{"formula": "Sc2MnCuSi4", "sg": "Amm2, No. 38", "xc": "CHGNet 0.3.0 (machine-learned potential)", "volume [Å³/atom]": 14.6}
{"formula": "Pb2ZrO2Se2", "sg": "I4/mmm, No. 139", "case": "under uniaxial strain of +1% in the [110] direction", "xc": "SOGGA", "volume [Å³/atom]": 19.8}
{"formula": "TiWMoCo", "sg": "Imm2, No. 44", "xc": "DFT-PBEsol", "volume [Å³/atom]": 14.3}
{"formula": "TiNb11", "sg": "Cmmm", "case": "-1% uniaxial strain along [100]", "xc": "PET-OMat-S (machine-learned potential)", "volume [Å³/atom]": 18.2}
{"formula": "Hg3STe2", "sg": "C2, No. 5", "case": "C2-ordered, unlike-pair fraction 48%", "xc": "DFT-PBEsol", "volume [Å³/atom]": 28.1}
{"formula": "RbScTe2", "sg": "R-3m, No. 166", "xc": "HSE12", "volume [Å³/atom]": 34.0}
{"formula": "orthorhombic CsPbBr3", "sg": "Pnma", "xc": "SCAN", "volume [Å³/atom]": 37.7, "observed": "volume 39.83 Å³/atom (diffraction)"}
{"formula": "CsAlAsH", "sg": "P3m1", "xc": "DFT-HSE06", "volume [Å³/atom]": 24.8}
{"formula": "MgTiO3", "sg": "R32", "case": "R32 order with 75% unlike pairs", "xc": "DFT-PBEsol", "volume [Å³/atom]": 10.2, "observed": "MgTiO3 (R-3): volume 10.25 Å³/atom (diffraction)"}
{"formula": "DyCu2Ga2", "sg": "I4/mmm, No. 139", "xc": "PET-OMat-S (machine-learned potential)", "volume [Å³/atom]": 17.3}
{"formula": "PbMgSSe", "sg": "R3m", "case": "at 2 GPa", "xc": "DFT-r2SCAN", "volume [Å³/atom]": 22.7}
{"formula": "Mo3B4", "sg": "Immm, No. 71", "xc": "MACE-MPA-0 (machine-learned potential)", "volume [Å³/atom]": 9.7}
{"formula": "CsRb2ReO4", "sg": "P-421m", "xc": "DFT (LDA)", "volume [Å³/atom]": 20.3}
{"formula": "Cs2SrSe2O8", "sg": "R-3m, No. 166", "xc": "DFT-r2SCAN", "volume [Å³/atom]": 17.9}
{"formula": "MgCd3Zn2S6", "sg": "Cm, No. 8", "xc": "DFT-HSE06", "volume [Å³/atom]": 23.1}
{"formula": "Ga4NPAs2", "sg": "P3m1", "case": "at 2 GPa", "xc": "PET-OMat-S (machine-learned potential)", "volume [Å³/atom]": 19.4}
{"formula": "NiRh2Ge3", "sg": "P-3m1, No. 164", "xc": "DFT-r2SCAN", "volume [Å³/atom]": 13.7}
{"formula": "SnPd", "sg": "Pnma, No. 62", "xc": "DFT-PBEsol", "volume [Å³/atom]": 19.0, "observed": "volume 18.74 Å³/atom (diffraction)"}
{"formula": "LiNbRhAl", "sg": "F-43m, No. 216", "xc": "DFT-HSE06", "volume [Å³/atom]": 14.2}
{"formula": "Lu2TaN3O", "sg": "Immm, No. 71", "xc": "DFT-PBEsol", "volume [Å³/atom]": 13.0}
{"formula": "TaPt2Se3Te3", "sg": "Cm, No. 8", "case": "at a pressure of 4 GPa", "xc": "rVV10", "volume [Å³/atom]": 23.7}
{"formula": "Hf3S4SeTe", "sg": "P3m1, No. 156", "case": "(0001) biaxial strain, ε = +1.6%", "xc": "r²SCAN+D3(BJ)", "volume [Å³/atom]": 24.5}
{"formula": "CuCrTe2", "sg": "R-3m, No. 166", "xc": "DFT-HSE06", "volume [Å³/atom]": 27.8}
{"formula": "Ti3Fe2Pd", "sg": "P4/mmm, No. 123", "case": "(001) biaxial strain, ε = +2%", "xc": "EAM (force field)", "volume [Å³/atom]": 15.0}